DFT results

According to r²SCAN, the neutral Ca(i) defect in Ca3Cu2O4Br2 (I4/mmm, no. 139) (supercell of 33 atoms) has an electronic DOS in a window of about ±0.4 eV centered on the Fermi energy of 0.118 states/eV per atom.
At the PBEsol level, Ca2Cu3AlGe4 (P-4m2) shows an electronic DOS in a window of about ±0.4 eV centered on the Fermi energy of 0.285 states/eV per atom, a modulus of rigidity (Hill average) of 46.72 GPa, an E_Hill of 118.5 GPa, an elastic stiffness coefficient c11 of 133.7 GPa, an elastic stiffness coefficient c12 of 53.49 GPa and an elastic stiffness coefficient c13 of 56.92 GPa.
At the PBEsol level, Cu3ZnTe4 (P-43m) shows an electronic DOS in a window of about ±0.4 eV centered on the Fermi energy of 0.540 states/eV per atom.
According to r²SCAN+SOC, CaLa5S8 (I-4, no. 82) has an electronic DOS in a window of about ±0.4 eV centered on the Fermi energy of 0.539 states/eV per atom.
At the SCAN+rVV10 level, the neutral V(Si) defect (site 4 of 6) in Si8C7Ge (Pmm2, no. 25) (supercell of 32 atoms) shows an electronic DOS in a window of about ±0.4 eV centered on the Fermi energy of 0.135 states/eV per atom.
According to HLE17, Heusler MgPd2Sb has an electronic DOS in a window of about ±0.4 eV centered on the Fermi energy of 0.293 states/eV per atom.
According to r²SCAN, full-Heusler MnRu2Sb has an electronic DOS in a window of about ±0.4 eV centered on the Fermi energy of 0.541 states/eV per atom, a spin polarization near E_F of 83.00 % and a largest atomic spin magnetic moment of 3.844 Bohr magnetons. Measurements on it find an ordered moment of 4.4 μB (for Mn, neutron diffraction).
According to HSE03, the Fe(Rh) defect (next to 5 Pt and 7 Rh) in Rh7Pt5 (C2/m, no. 12) (1/21 substitution) has an electronic DOS in a window of about ±0.4 eV centered on the Fermi energy of 0.714 states/eV per atom, a spin polarization near E_F of -25.90 %, a net spin magnetic moment per cell of 39.13 Bohr magnetons and a largest atomic spin magnetic moment of 3.680 Bohr magnetons.
At the r²SCAN level, the neutral V(Si) defect (site 1 of 2) in SrCaIr2Si2 (P4mm, no. 99) (supercell of 24 atoms) shows an electronic DOS in a window of about ±0.4 eV centered on the Fermi energy of 0.473 states/eV per atom.
At the PBEsol level, Hf5CuPb3 (P63/mcm, no. 193) shows an electronic DOS in a window of about ±0.4 eV centered on the Fermi energy of 0.717 states/eV per atom.
At the HISS level, the neutral V(Sn) defect (site 1 of 5) in Sn7Ge2Si7 (P2, no. 3) (supercell of 32 atoms) (remark: doubtful: a label or description may not fit the structure that was computed) shows an electronic DOS in a window of about ±0.4 eV centered on the Fermi energy of 0.126 states/eV per atom.
According to WC, the neutral Pd(W) defect in Mg2WPd9 (P4/mmm, no. 123) (supercell of 48 atoms) has an electronic DOS in a window of about ±0.4 eV centered on the Fermi energy of 0.802 states/eV per atom.
According to PBEsol, the neutral V(Sc) defect (11-fold site) in Sc6Sn2Ge (P31m, no. 157) (supercell of 27 atoms) has an electronic DOS in a window of about ±0.4 eV centered on the Fermi energy of 1.313 states/eV per atom.
At the SCAN+rVV10 level, MnPd5 (Amm2, no. 38) shows an electronic DOS in a window of about ±0.4 eV centered on the Fermi energy of 1.143 states/eV per atom and a largest atomic spin magnetic moment of 4.145 Bohr magnetons.
At the r²SCAN level, TiNb2As (P1, no. 1) shows an electronic DOS in a window of about ±0.4 eV centered on the Fermi energy of 0.745 states/eV per atom.
At the r²SCAN+rVV10 level, Ti5RuAlC3 (R3m) shows an electronic DOS in a window of about ±0.4 eV centered on the Fermi energy of 0.440 states/eV per atom.